Calculated properties

We ran PET-OMAD-S (machine-learned potential) on Li2PbNBi in P4mm (remark: without LO-TO splitting) and found that its highest Γ-point phonon frequency is 571 cm^-1.

When BiNiO3 in R3c is calculated with SevenNet-l3i5 (machine-learned potential) (remark: doubtful: it relaxed to a cell whose proportions differ from the given one's by over 8%; without LO-TO splitting), the highest Γ-point phonon frequency is 405 cm^-1.

When rhombohedral GeTe is calculated with LDA (remark: without LO-TO splitting), the highest Γ-point phonon frequency is 135 cm^-1. In experiments on it, the highest zone-centre phonon is 122 cm⁻¹ (rhombohedral, A1 mode, Raman).

When MnZn5O6 in Cm is calculated with rigid-ion Morse (force field) (remark: not the ground state; without LO-TO splitting), the highest Γ-point phonon frequency is 658 cm^-1.

We ran PBE on an ultrathin sheet of InGaTe2 (remark: without LO-TO splitting) and found that its highest Γ-point phonon frequency is 238 cm^-1.

When C in Fd-3m is calculated with LAK (remark: without LO-TO splitting), the highest Γ-point phonon frequency is 1341 cm^-1. In experiments on it, the highest zone-centre phonon is 1332 cm⁻¹ (diamond, single crystal, Raman).

When GaAl3S6 in R3 is calculated with PBE (remark: without LO-TO splitting), the highest Γ-point phonon frequency is 385 cm^-1.

We ran PET-OMat-S (machine-learned potential) on Cs2Cu2Br5I in Fmm2 (remark: without LO-TO splitting) and found that its highest Γ-point phonon frequency is 275 cm^-1.

We ran PET-OMat-S+D3(BJ) (machine-learned potential) on SnO in Pmn21 (+0.5% uniaxial strain along [001]) (remark: without LO-TO splitting) and found that its highest Γ-point phonon frequency is 465 cm^-1.

When HfZrO4 in P-4m2 (+1.2% shear strain between [001] and [110]) is calculated with PBEsol (remark: without LO-TO splitting), the highest Γ-point phonon frequency is 656 cm^-1.

When CuAlTe2 in P3m1 (under biaxial strain of -3% in the (0001) plane) is calculated with PBEsol (remark: without LO-TO splitting), the highest Γ-point phonon frequency is 369 cm^-1.

We ran PBEsol on HfTiN2 in P4/mmm (remark: without LO-TO splitting) and found that its highest Γ-point phonon frequency is 575 cm^-1.

We ran LDA on PbSnSSe in Pmm2 (under biaxial strain of -1.5% in the (001) plane) (remark: without LO-TO splitting) and found that its highest Γ-point phonon frequency is 151 cm^-1.

We ran PET-MAD-S 1.6 (machine-learned potential) on AuCu3-type ThSn3 (under biaxial strain of -2% in the (001) plane) (remark: without LO-TO splitting) and found that its highest Γ-point phonon frequency is 144 cm^-1.

We ran EAM (force field) on Fe3CoPtNi in P4mm (remark: doubtful: it relaxed to a cell whose proportions differ from the given one's by over 8%; without LO-TO splitting) and found that its highest Γ-point phonon frequency is 284 cm^-1.

We ran rSCAN on NaCl-type SrSe (remark: without LO-TO splitting) and found that its highest Γ-point phonon frequency is 137 cm^-1. In the lab, it shows a zone-centre TO phonon of 141 cm⁻¹.

We ran PET-OMat-S+D3(BJ) (machine-learned potential) on InGaSe2 in P63mc (-1.5% biaxial strain in the (0001) plane) (remark: without LO-TO splitting) and found that its highest Γ-point phonon frequency is 268 cm^-1.

We ran PET-OMat-S (machine-learned potential) on V2WCrN2 in P4mm (remark: without LO-TO splitting) and found that its highest Γ-point phonon frequency is 626 cm^-1.

We ran MACE-MPA-0 (machine-learned potential) on MoCo2Al in Fm-3m (remark: without LO-TO splitting) and found that its highest Γ-point phonon frequency is 312 cm^-1.

We ran GFN1-xTB (tight binding) on Si2CGe in P3m1 (-1.2% strain applied along the [0001] axis) (remark: without LO-TO splitting) and found that its highest Γ-point phonon frequency is 670 cm^-1.

We ran PBEsol on rock salt LiH (under biaxial strain of +1% in the (001) plane) (remark: without LO-TO splitting) and found that its highest Γ-point phonon frequency is 654 cm^-1. When unstrained LiH (Fm-3m) is measured, the highest zone-centre phonon is 592.4 cm⁻¹.

When rock salt SnSb in Fm-3m (under biaxial strain of +1.6% in the (001) plane) is calculated with PBE+D3(BJ) (remark: without LO-TO splitting), the highest Γ-point phonon frequency is 95 cm^-1.

When Cd4Zn4S7Se in P3m1 is calculated with PET-OMat-S (machine-learned potential) (remark: without LO-TO splitting), the highest Γ-point phonon frequency is 317 cm^-1.

When RuPtNi2Ge4 in Pm is calculated with PET-OMat-S (machine-learned potential) (remark: without LO-TO splitting), the highest Γ-point phonon frequency is 258 cm^-1.